compound; space group; case; theory; result; measured
MgTm; Pm-3m, cubic; -; PBEsol; "a-axis length 3.806 Å; density 5.822 g/cc; ⟨d_NN⟩ 3.296 Å; min. internuclear distance 3.296 Å"; a = 3.744 Å (CsCl type, 298 K)
Co3Ge4; C2/m, monoclinic; -; r2SCAN; "a-axis length 11.24 Å; lattice constant b 3.681 Å; lattice constant c 4.773 Å; density 8.028 g/cc; ⟨d_NN⟩ 2.372 Å; ∠(a, c) of the conventional cell 101.7 deg"; -
Ca6Pd5Ag; Cmmm, orthorhombic; -; r2SCAN; "a-axis length 5.004 Å; lattice constant b 15.01 Å; lattice constant c 7.043 Å"; -
Ga4TeSe3; Pmn21, orthorhombic; Br dopant on a Te site, 1 in 4; r2SCAN+D3(BJ); "a-axis length 3.834 Å; lattice constant b 16.35 Å; lattice constant c 6.639 Å; doped-site bond distance d_avg, averaged over the 3 nearest neighbours 2.648 Å; change in average atomic volume -1.185 %"; -
CaZrNi2Sb2; R3m, rhombohedral; -; r2SCAN; "a-axis length 4.379 Å; lattice constant c 22.06 Å; density 6.694 g/cc; ⟨d_NN⟩ 2.602 Å; min. internuclear distance 2.461 Å"; -
Au3Ag12Cu; P4/mmm, tetragonal; Pd dopant on an Au site (site 1 of 2), 1 in 6; r2SCAN; "a-axis length 4.092 Å; lattice constant c 16.14 Å; doped-site bond distance d_avg, averaged over the 12 nearest neighbours 2.881 Å; change in average atomic volume -0.613 %"; -
MgIrP; P21/c, monoclinic; Pt dopant on an Ir site, 25% Pt; r2SCAN; "a-axis length 5.332 Å; lattice constant b 5.176 Å; lattice constant c 7.577 Å; doped-site bond distance d_avg, averaged over the 3 nearest neighbours 2.369 Å; change in average atomic volume 0.875 %"; -
Nb2Pd9In; P4/mmm, tetragonal; Cd dopant on a Pd site (site 4 of 4), 1 in 18; r2SCAN; "a-axis length 3.960 Å; lattice constant c 12.10 Å; doped-site bond distance d_avg, averaged over the 12 nearest neighbours 2.861 Å; change in average atomic volume 1.565 %"; -
LiNi2P2; I4/mmm, tetragonal; Al dopant on a Li site, 1 in 5; r2SCAN; "a-axis length 3.782 Å; lattice constant c 8.953 Å; doped-site bond distance d_avg, averaged over the 16 nearest neighbours 2.888 Å; change in average atomic volume 0.446 %"; -
ZrAuAl2; P4/mmm, tetragonal; Pt dopant on an Au site, 1 in 8; r2SCAN; "a-axis length 4.166 Å; lattice constant c 3.985 Å; doped-site bond distance d_avg, averaged over the 12 nearest neighbours 2.866 Å; change in average atomic volume -0.559 %"; -
Cu2WO4; P-1; Ca substituting for Cu (site 1 of 5), 1 in 8; r2SCAN; "a-axis length 5.875 Å; lattice constant b 8.201 Å; lattice constant c 8.265 Å; doped-site bond distance d_avg, averaged over the 2 nearest neighbours 2.234 Å; change in average atomic volume 3.257 %"; -
LaCu2Ga3; P6/mmm; -; r2SCAN; "a-axis length 5.416 Å; lattice constant c 4.086 Å"; -
α-Sn; Fd-3m, cubic; Li substitutional, 1 in 32; r2SCAN; "a-axis length 6.545 Å; doped-site bond distance d_avg, averaged over the 4 nearest neighbours 2.670 Å; change in average atomic volume -0.990 %"; -
MgFeF4; C2/c; O substituting for F (next to 1 Fe and 2 Mg), 1 in 16; r2SCAN; "a-axis length 6.828 Å; lattice constant b 10.68 Å; lattice constant c 4.917 Å; doped-site bond distance d_avg, averaged over the 3 nearest neighbours 2.006 Å; change in average atomic volume -2.215 %"; -
orthorhombic BeSiN2; -; Se dopant on a Si site, 1 in 8; HSE06; "a-axis length 4.978 Å; lattice constant b 5.745 Å; lattice constant c 4.760 Å; doped-site bond distance d_avg, averaged over the 4 nearest neighbours 2.007 Å; change in average atomic volume 2.766 %"; -
NbIr; P4/mmm, tetragonal; -; r2SCAN; "a-axis length 2.859 Å; lattice constant c 3.876 Å"; a = 2.848, c = 3.863 Å (diffraction)